DFT results

Calculations on BiSbAs$_2$ (Pm) with LAK yield a density of states within about 0.4 eV of the Fermi level of 0.103 states/eV per atom.
Calculations on Ti$_3$S (Cmcm) with HSE06 (remark: doubtful: it includes the strain energy of another functional's geometry) yield a formation energy of -0.93 eV/atom.
Calculations on a Li$_\text{Cu}$ center in CoNiCuAl$_2$ (P3m1) (1 out of 6) with PBEsol yield a substitution energy of 0.38 eV.
With PET-OMat-S (machine-learned potential), we obtain for an Y$_\text{Sn}$ center in chalcopyrite zinc tin phosphide (1 out of 8) a substitution energy of -0.96 eV.
Calculations on a Zr$_\text{Sc}$ center in ScRhAu$_2$ (P4/mmm) (1 out of 8) with r2SCAN+SOC yield a density of states within about 0.4 eV of the Fermi level of 0.233 states/eV per atom.
Calculations on a neutral Ti-on-Sn antisite in MgTi2Sn (P4/mmm) (32-atom cell, from the pure elements) with PBEsol yield a formation energy of 1.72 eV.
When bulk Pb4SnSe4Te (alloy, Fm-3m) is measured, the band gap is 0.14 eV (300 K, handbook value). Calculations on the Pb$_4$SnSe$_4$Te(010) surface (Cm) (8.7 Å thick film) with BEEF-vdW yield a calculated smallest direct gap of 0.993 eV.
Calculations on a Bi$_\text{Sn}$ center (site 2 of 4) in Sn$_2$S$_3$Te (Pm) (1 out of 8) with rev-vdW-DF2 yield a density of states within about 0.4 eV of the Fermi level of 0.235 states/eV per atom.
With r2SCAN+rVV10, we obtain for the BaCrS$_2$(001) surface (P4/nmm) (9.0 Å thick film) a density of states within about 0.2 eV of the Fermi level of 0.119 states/eV per atom, a spin polarisation near the Fermi level of 99.78 % and a largest spin moment on one atom of 3.432 μB.
With LDA, we obtain for a Rh$_\text{Si}$ center (site 2 of 2) in 4H-silicon carbide (P6$_3$mc) (1 out of 16) (remark: doubtful) a net spin moment of the cell of 0.001 μB and a largest spin moment on one atom of 0.000 μB.
Calculations on a Pt$_\text{Ir}$ center (site 2 of 2) in WFeIr$_6$ (P4/mmm) (1 out of 24) with HSE06 yield a density of states within about 0.4 eV of the Fermi level of 0.388 states/eV per atom, a net spin moment of the cell of 0.000 μB and a largest spin moment on one atom of 3.747 μB.
With r2SCAN+D3(BJ), we obtain for the Nb$_2$V$_2$CN$_3$(11$\bar{2}$0) surface (P3m1) (4.3 Å thick film) a work function of 3.88 eV.
Calculations on a freestanding sheet of Ga$_2$SeS (P2/m) (2-layer) with HSE06+D3(BJ) yield an electron effective mass of 0.20 m_e.
In experiments on bulk UO3 (P21), the band gap is 2.17 eV (experimental value quoted from Idriss). With HISS, we obtain for the η-uranium trioxide(100) surface (10.4 Å thick film) a calculated smallest direct gap of 4.634 eV.
With r2SCAN, we obtain for a Rh$_\text{Ru}$ center in NaSr$_3$RuO$_6$ (R$\bar{3}$c) (1 out of 4) (remark: not the ground state; doubtful) a lattice constant a of 9.626 Å, a lattice constant c of 11.50 Å, a mean distance from the doped site to its 6 nearest neighbours of 1.982 Å and a change in volume per atom of -0.190 %.
With HSE06, we obtain for an In$_\text{Pd}$ center in YPdAl$_5$ (P4/mmm) (1 out of 4) a density of states within about 0.4 eV of the Fermi level of 0.283 states/eV per atom.
With vdW-DF-cx, we obtain for Ti4BN2 (Cmcm) a density of states within about 0.4 eV of the Fermi level of 0.484 states/eV per atom.
With r2SCAN, we obtain for the (100) surface of MnFe5Ni6 (C2/m) (6.1 Å film) a work function of 4.86 eV.
With PBEsol, we obtain for the (001) surface of FeSeS (P213) (13.8 Å film) a calculated band gap of 0.28 eV.
Calculations on the In$_4$P$_2$AsSb(11$\bar{2}$0) surface (P3m1) (10.7 Å thick film) with HSE06 (remark: doubtful: it includes the strain energy of another functional's geometry) yield a surface energy of 0.42 J/m2.
Calculations on the vanadium monoxide(100) surface (P4/nmm) (9.8 Å thick film) with PBEsol yield a calculated band gap of 0.00 eV.
With r2SCAN, we obtain for a neutral V$_\text{Pd}$ center (12-fold site) in CoPd$_5$As (P4/mmm) (28-atom supercell) a mean outward shift of the defect site's first shell of neighbours of -0.042 Å and a largest shift of a host atom of 0.073 Å.
With HSE06, we obtain for a Sn$_\text{Mg}$ center in MgTi$_3$C (Pm$\bar{3}$m) (1 out of 8) a density of states within about 0.4 eV of the Fermi level of 0.428 states/eV per atom.
When undoped Zn2SiO4 (willemite, R-3) is measured, the band gap is 5.4 eV. Calculations on a H$_\text{O}$ center in zinc silicate (I$\bar{4}$2d) (1 out of 16) with r2SCAN+D4 yield a calculated widest gap near the Fermi level of 2.348 eV and a calculated gap between filled and empty levels of 0.592 eV.